Calculated properties

crystal  space group  functional  result  experiment
Mg2SeF2(118)  I41/amd  r2SCAN  specific surface energy 0.5 J/m²  -
Ta7Rh24Pt9  P-6m2  r2SCAN  theoretical density 15.62 g/cm^3; formation energy with respect to competing phases 54 meV per atom; atomisation energy per atom 6.40 eV per atom; Fermi-level density of states 0.90 per eV per atom  -
Ti4GaGe  Pmma  r2SCAN  cell volume per atom 16 A^3/atom  -
Nb2Pd2Be15  R-3m  r2SCAN+rVV10  total magnetic moment per atom 0.0 Bohr magnetons per atom  -
La3As2Se  Immm  PBEsol  theoretical density 6.36 g/cm^3; formation energy with respect to competing phases -4 meV per atom; Fermi-level density of states 0.32 per eV per atom  -
Nd8As7AtO32  P1  r2SCAN  ΔEf -2.4 eV per atom  -
TlMg24Cd7PS31  R3m  r2SCANh  theoretical band gap 1.8 eV  -
MgS  P4/m  r2SCAN  cell volume per atom 18 A^3/atom  MgS (Fm-3m): volume = 17.61 Å³/atom (diffraction)
ScAu2Ga  Amm2  r2SCAN  modulus of rigidity 24 GPa; E 66 GPa  -
La3Nd4Al8ThO24  R32  r2SCAN  ΔEf -3.6 eV per atom  -
Cs4ZnSe3  P-1  r2SCAN+rVV10  ΔEf -1.3 eV per atom  -
RhPt5(10-14)  P-3m1  r2SCAN  work function 5.6 eV  -
Be2SiCN4  I-4  HSE06  theoretical smallest direct band-gap energy Eg,dir 4.95 eV; theoretical density 3.31 g/cm^3  -
Cs12(HF)(SH)6(SeH)4Te  Pm  r2SCAN+rVV10  total magnetic moment per atom 0.0 Bohr magnetons per atom  -
NaSiSe2  C2/m  r2SCAN  ΔEf -0.9 eV per atom  -
DyCu4Al8  I4/mmm  r2SCAN  ΔEf -0.3 eV per atom  -